Simulation summary

C [Fd-3m] was studied in DFT (PBE), where its mean clamped-ion dielectric constant equals 5.857, its orientationally averaged refractive index in the long-wavelength limit equals 2.420 and its birefringence n∥ − n⊥ relative to the optic axis equals 0.000. When it is measured, the electronic permittivity is 5.5 (diamond) and the refractive index is 2.4173 (at 589.3 nm). When C (graphite, P63/mmc) is measured, the size of the birefringence is 0.5 (single crystal). Within SevenNet-l3i5 (machine-learned potential), ε-FeSi (under biaxial strain of -0.8% in the (001) plane) is found to have an energy difference ΔE with respect to the unstrained lattice of 0.976 meV atom⁻¹ and a ⟨σ∥⟩ (tension positive) of -1.772 GPa. Hf₂WVO₈ [C2/m, monoclinic] (under biaxial strain of -3% in the (001) plane) was studied in MACE-MPA-0 (machine-learned potential), where its atomic volume equals 12.0 Å3/atom. Within DFT (PBE), ScCu₂InO₄ [C2/m, monoclinic] (biaxially strained by -3% in the (001) plane, cell otherwise fixed) is found to have a calculated band gap Eg of 1.29 eV.